Calculated properties

MgTi2O4 spinel in Fd-3m, No. 227, +2% biaxial strain in the (110) plane; PET-OMat-S (machine-learned potential); average volume per atom 11 A^3/atom
Zn2STe in P3m1, +2.4% biaxial strain in the (11-20) plane; r²SCAN; average volume per atom 25 A^3/atom
Cd3Hg2Te5 in I-4m2, No. 119; PET-OMat-S (machine-learned potential); average volume per atom 37 A^3/atom
SnSiTe3 in P-31m; BEEF-vdW; average volume per atom 34 A^3/atom
BeZnSe2 in Pmc21, No. 26; r²SCAN; average volume per atom 20 A^3/atom
InAl4As2Sb3 in Cm, No. 8; r²SCAN; average volume per atom 28 A^3/atom
MgHfZrIn3 in I4/mmm, No. 139; r²SCAN; average volume per atom 22 A^3/atom
Zn8Se5Te3 in P3m1, No. 156; r²SCAN; average volume per atom 25 A^3/atom
Ag4Zn in Immm; r²SCAN; average volume per atom 17 A^3/atom
CuCNTe in R3m; PET-OMAD-S (machine-learned potential); average volume per atom 23 A^3/atom
RuCo2Al3 in P4/mmm, No. 123; LDA; average volume per atom 12 A^3/atom
2H-ZnSe, -1% biaxial strain in the (11-20) plane; PET-OMat-S (machine-learned potential); average volume per atom 23 A^3/atom; vs observed: unstrained ZnSe (P63mc): volume 22.39 Å³/atom (diffraction)